Simulation summary

## SrPb2Se3 (P-3m1)
HSE06 results
calculated band gap: 1.5 eV

## KH$_{2}$BrCl$_{2}$ (Imm2, orthorhombic)
HSE06 results
calculated band gap: 6.2 eV

## zinc-blende InAs (F$\bar{4}$3m, cubic)
HSE06 results
calculated band gap: 0.4 eV
experiment: band gap 0.35 eV (zincblende, 300 K)

## Zr7N (R-3)
PBEsol results
calculated band gap: 0.0 eV

## LiMgAlO3 (C2/m)
HSE06 results
calculated band gap: 7.7 eV

## KSbSe$_{2}$ (R$\bar{3}$m, rhombohedral)
HSE06 results
calculated band gap: 1.2 eV

## LiCaIrH6 (P3m1)
HSE06 results
calculated band gap: 4.8 eV

## Re$_{2}$C (P6$_{3}$/mmc, hexagonal)
r2SCAN+rVV10 results
calculated band gap: 0.0 eV

## AgBiS$_{2}$ (Fd$\bar{3}$m, cubic)
DD-r2SCANH with spin-orbit coupling results
calculated band gap: 0.8 eV
experiment: AgBiS2 (alloy, Fm-3m): band gap 0.79 eV (photothermal deflection spectroscopy)

## KSrP (P$\bar{6}$2m, hexagonal)
HSE06 results
calculated band gap: 1.5 eV

## Ta(TeO3)2Cl (R-3m)
DD-r2SCANH with spin-orbit coupling results
calculated band gap: 4.9 eV

## TeO2 (P21/c)
HSE06 results
calculated band gap: 3.9 eV
experiment: TeO2 (amorphous): optical gap 3.44 eV

## Na3VO4 (Pmn21)
HSE06 results
calculated band gap: 5.8 eV

## HgCdSiTe4 (Pc)
GW (G0W0 from r2SCAN) results
calculated band gap: 1.6 eV

## Mg$_{3}$ZnO$_{4}$ (Pmn2$_{1}$, orthorhombic)
HSE06 results
calculated band gap: 4.5 eV

## InGa$_{2}$P$_{4}$H$_{3}$ (Cmc2$_{1}$, orthorhombic)
HSE06 results
calculated band gap: 2.3 eV